Computed values

1. tetragonal scandium palladium antimonide (ScPdSb) in P4/nmm: r²SCAN+rVV10 volume 20 Å^3/atom
2. orthorhombic niobium rhodium phosphide (NbRhP) in Pnma: r2SCAN volume 14 Å^3/atom
3. tetragonal Lu-Ru compound Lu2Ru in I4/mcm, non-spin-polarized: PBE volume 23 Å^3/atom
4. tetragonal sodium bismuth fluoride (NaBiF4) in I4_1/amd: r2SCAN volume 14 Å^3/atom
5. Cs2PtTe2 in Immm: rev-vdW-DF2 volume 38 Å^3/atom
6. 1T-PdTe2: vdW-DF-cx volume 24 Å^3/atom; vs observed: volume 23.90 Å³/atom (113 K, diffraction)
7. tetragonal thorium aluminum silicide (ThAl2Si2) in P4/mmm: r2SCAN volume 19 Å^3/atom
8. tetragonal Ti-Cd compound Ti2Cd in I4/mmm: PBE volume 18 Å^3/atom; vs observed: volume 18.36 Å³/atom (diffraction)
9. rhombohedral zinc beryllium sulfide (Zn3BeS4) in R3m: r²SCAN+rVV10 volume 18 Å^3/atom
10. hexagonal niobium aluminum boride (NbAlB4) in P6/mmm: r2SCAN volume 9 Å^3/atom
11. Mg3Ga2AlB6 in P3m1: r2SCAN volume 11 Å^3/atom
12. tetragonal potassium rhodium phosphide (KRh2P2) in I4/mmm: PBE volume 20 Å^3/atom; vs observed: volume 19.59 Å³/atom (diffraction)
13. AuCu3-type Sn3U: r2SCAN volume 26 Å^3/atom; vs observed: volume 24.49 Å³/atom (diffraction)
14. orthorhombic magnesium vanadium boride (Mg3V5B12) in Pmm2: r2SCAN volume 9 Å^3/atom
15. rhombohedral Br2CTi2 in R-3m: r²SCAN+rVV10 volume 17 Å^3/atom
16. trigonal HeTi8 in P3m1, non-spin-polarized: r2SCAN volume 16 Å^3/atom
17. tetragonal OSeTh in P4/nmm: r²SCAN+rVV10 volume 19 Å^3/atom; vs observed: volume 18.88 Å³/atom (100 K, diffraction)
18. tetragonal Li-Mg-Pd compound LiMgPd in P4mm: r2SCAN volume 16 Å^3/atom
19. defect chalcopyrite Ga2HgTe4: r²SCAN+rVV10 volume 32 Å^3/atom
20. rhombohedral indium fluoride (InF3) in R-3c: r²SCAN+rVV10 volume 14 Å^3/atom; vs observed: volume 15.19 Å³/atom (diffraction)
21. tetragonal As2O29Th16 in I-42m, non-spin-polarized: r2SCAN volume 16 Å^3/atom
22. monoclinic As4P2Pt4Tl in C2/c: r2SCAN volume 19 Å^3/atom
23. WTeSe in C2/m: optB86b-vdW volume 24 Å^3/atom
24. hexagonal La-Co-Cu compound LaCoCu in P-6m2: PBE volume 20 Å^3/atom